- C₄H₆N₆O₃ (C2/c), under 2 GPa: rVV10 theoretical smallest direct gap 2.056 eV
- VLuN₂ (P6₃/mmc): HSE06 theoretical smallest direct gap 0.875 eV
- NiRbCsH₄ (I-4m2): HSE06 theoretical smallest direct gap 2.912 eV
- BiSrSbB₂O₇ (R3): PBEsol theoretical smallest direct gap 2.631 eV
- HgAgSI (Pmma), biaxially strained by +2.4% in the (001) plane: HSE06 theoretical smallest direct gap 2.444 eV
- Mg4HgSe5 (R-3m), on the lattice of Mg4HgS5: HSE06 theoretical smallest direct gap 1.717 eV, median energy of the optical transitions 6.573 eV
- montroydite (HgO), uniaxial [100] strain of +0.75%: HSE06@PBE theoretical smallest direct gap 2.595 eV
- Hg₂Pb₂S₃Te (Amm2): HSE12 theoretical smallest direct gap 1.361 eV
- C₁₃H₁₇Br₂N₅O₂Pt (P-1): HSE06+D3(BJ) (remark: doubtful: the cell isn't fully relaxed) theoretical smallest direct gap 2.955 eV, hole mass (harmonic mean over directions) 1.522 m_e
- CdCu₂GeS₂Te₂ (Fmm2): r2SCAN theoretical smallest direct gap 0.227 eV
- SnRaCl₆ (R-3): HSE06 theoretical smallest direct gap 4.159 eV, shear modulus (Hill average) 7.50 GPa, Young's modulus (Hill average) 19.53 GPa, elastic constant C11 17.15 GPa, elastic constant C12 9.70 GPa, elastic constant C13 15.90 GPa
- KCsTeF₆ (P312), [0001], [11-20] shear strain component = +2.4%: DD-RSH-CAM theoretical smallest direct gap 8.493 eV, median energy of the optical transitions 15.88 eV
- Bi₃O₄I (P4/mmm): vdW-DF3-opt2 theoretical smallest direct gap 1.817 eV
- NaSbO₂ (C2/c): B1WC theoretical smallest direct gap 2.259 eV
- B₄P₃As (I-42m), uniaxial [001] strain of -3%: DD-RSH-CAM theoretical smallest direct gap 1.477 eV
- TiS₃ (P2₁/m), [100], [010] shear strain component = +3.6%: LC-ωPBE theoretical smallest direct gap 5.754 eV; vs observed: unstrained TiS3 (P21/m): band gap 1.07 eV (optical absorption)